* Zr2TiSe6 in P-3m1: rev-vdW-DF2 density 5.451 g/cm³, mean distance to the nearest neighbour 2.653 Å, lattice constant a 3.691 Å, lattice constant c 18.18 Å, mean distance from the Zr site to its 6 nearest neighbours 2.683 Å
* ordered Sn0.5Ge0.5Te in Cm, -1.5% biaxial strain parallel to (100): GW (G0W0@PBE) calculated band gap 0.20 eV
* Cs2LiInCl6 in P4/mmm, +2.4% uniaxial deformation along [110]: DFT-PBEsol volume 28.3 Å³/atom; vs observed: unstrained Cs2LiInCl6 (R-3m): volume 28.02 Å³/atom (diffraction)
* Li4C2N3F3 in P-62m: r²SCAN+D4 (remark: doubtful) density of states within about 0.4 eV of the Fermi level 0.366 states/eV per atom